Computed values

Cu in Fm-3m, (111) surface, 16.5 Å film by DFT-PBEsol → mean density of states in a window of roughly ±0.2 eV centred on EF 0.310 states/eV per atom
ordered AlP0.75As0.25 in R3m, No. 160 by DFT-HSE06 → computed largest gap near EF 2.033 eV, computed energy gap between occupied and unoccupied states 2.033 eV
Co1 Ir1 Pt6 Si8 in Cm, No. 8 by DFT-r2SCAN → mass density 11.78 g cm⁻³, mean nearest-neighbour distance 2.377 angstrom, lattice parameter a 10.94 angstrom, b-axis length 7.123 angstrom, lattice constant c 5.955 angstrom, β (conventional cell) 90.12 degrees
Pt2 S6 Sn1 in P-31m, No. 162, 2D sheet, 1-layer-thick film by optB88-vdW → computed band-gap energy 1.9 eV
Co9 Mo1 Ta2 in R3m, No. 160 by SevenNet-l3i5 (machine-learned potential) → isotropic shear modulus μ (Hill approximation) 67.74 GPa, Hill-averaged Young's modulus 185.8 GPa, elastic stiffness c11 345.1 GPa, elastic stiffness c12 215.3 GPa, elastic stiffness c13 172.1 GPa, elastic stiffness c33 361.6 GPa
TiO2, (100) film, about 12 Å thick, with Se for the outermost O by DFT-PBEsol → E_vac − E_CBM 5.3 eV
r-BN in R3m by HSE06@PBE → computed min. direct gap 6.128 eV; vs measured: BN (hexagonal (layered), P63/mmc): smallest direct gap = 6.42 eV (film, 300 K, photocurrent excitation spectroscopy)
Mn1 Se3 Th1 in Cmcm, No. 63 by optB88-vdW (remark: not the ground state; doubtful: it includes the strain energy of another functional's geometry) → formation enthalpy -1.2 eV per atom